First-principles data

Experimentally, undoped Ta2O5 (phase not stated) has a band gap of 4.0 eV (approximate). Bi substituting for Ta in Ta2O5 [Cmmm] (25% Bi) was studied in DFT-LDA, where its calculated largest gap near EF equals 1.220 eV and its calculated E_LUMO − E_HOMO equals 1.220 eV.

Na2SnF6 [P-31m] was studied in DFT-LDA, where its calculated largest gap near EF equals 5.139 eV and its calculated E_LUMO − E_HOMO equals 5.139 eV.

H substituting for O (5-fold site) in RbLiCrO4 [P31c] (1 in 24) was studied in DFT (PBEsol), where its calculated largest gap near EF equals 2.903 eV.

lithium niobite (LiNbO₂) was studied in DD-PBE0, where its calculated largest gap near EF equals 2.383 eV and its calculated E_LUMO − E_HOMO equals 2.383 eV.

Experiment gives undoped CdKCO3F (P-6m2) an optical gap of 5.46 eV (powder, UV-vis diffuse reflectance). Ba substituting for K in CdKCO₃F [P-6c2, #188] (1 out of 6) was studied in r2SCAN+SOC, where its calculated largest gap near EF equals 3.430 eV and its calculated E_LUMO − E_HOMO equals 0.000 eV.

Ga₃In₄P₂As₅ [Cm, #8] was studied in PBE0, where its calculated largest gap near EF equals 1.120 eV and its calculated E_LUMO − E_HOMO equals 1.120 eV.

When undoped Ca2MgSi2O7 (P-421m) is measured, the optical gap is 7.0 eV (roughly, between 10 K and room temperature, from the excitation spectra of Eu²⁺). Au substituting for Mg in Ca2MgSi2O7 [P-421m] (1 in 4) was studied in r2SCAN meta-GGA, where its calculated largest gap near EF equals 3.242 eV and its calculated E_LUMO − E_HOMO equals 0.837 eV.

Within TPSSh, Pb substituting for Ge in Sc₂GeSe₄ [I4₁/amd, #141] (1 out of 4) is found to have a calculated largest gap near EF of 1.218 eV and a calculated E_LUMO − E_HOMO of 1.218 eV.

A neutral Cu vacancy in KCuH2 [I-42d] (32-atom cell) was studied in mBJ, where its calculated largest gap near EF equals 2.852 eV and its calculated E_LUMO − E_HOMO equals 0.000 eV.

Within HLE16, a neutral As-on-Al antisite (next to 2 As and 2 Sb) in InAl4As3Sb2 [Cm] (30-atom cell) is found to have a calculated largest gap near EF of 0.743 eV and a calculated E_LUMO − E_HOMO of 0.743 eV.

Within r2SCAN+D3(BJ)-ATM, Te substituting for Po in rock-salt strontium polonide (1 out of 16) is found to have a calculated largest gap near EF of 1.970 eV and a calculated E_LUMO − E_HOMO of 1.970 eV.

A neutral Al vacancy (site 3 of 5) in Ga3Al5P4As4 [R3m] (48-atom cell) was studied in B3LYP (remark: doubtful: the moment doesn't fit the electron count, so bands are partly filled on this k-mesh), where its calculated largest gap near EF equals 0.865 eV, its calculated E_LUMO − E_HOMO equals 0.000 eV, its cell spin magnetic moment equals 2.5 Bohr magnetons and its maximum atom-resolved spin moment equals 0.400 Bohr magnetons.

Within HSE06 hybrid DFT, Ga substituting for vanadium (4-fold site) in VSc₂O₅ [I-4, #82] (1 out of 5) (remark: doubtful) is found to have a calculated largest gap near EF of 2.005 eV.

Within DD-r2SCANH, a neutral missing C atom (4-fold site) in ZrSiC₂ [P3m1, #156] (36 atoms per supercell) (remark: doubtful: the moment doesn't fit the electron count, so bands are partly filled on this k-mesh) is found to have a calculated largest gap near EF of 0.435 eV, a calculated E_LUMO − E_HOMO of 0.000 eV, a cell spin magnetic moment of 0.999 Bohr magnetons and a maximum atom-resolved spin moment of 0.103 Bohr magnetons.

In experiments on Sr3V2O8 (R-3m), the band gap is 3.75 eV (powder, UV-vis diffuse reflectance). palmierite-type strontium orthovanadate was studied in PBEsol+U, where its calculated largest gap near EF equals 3.739 eV and its calculated E_LUMO − E_HOMO equals 3.739 eV.

Within DFT (PBEsol), F substituting for O (site 5 of 5) in clinohedrite (CaH₂ZnSiO₅) (1 out of 20) is found to have a calculated largest gap near EF of 3.311 eV and a calculated E_LUMO − E_HOMO of 0.000 eV.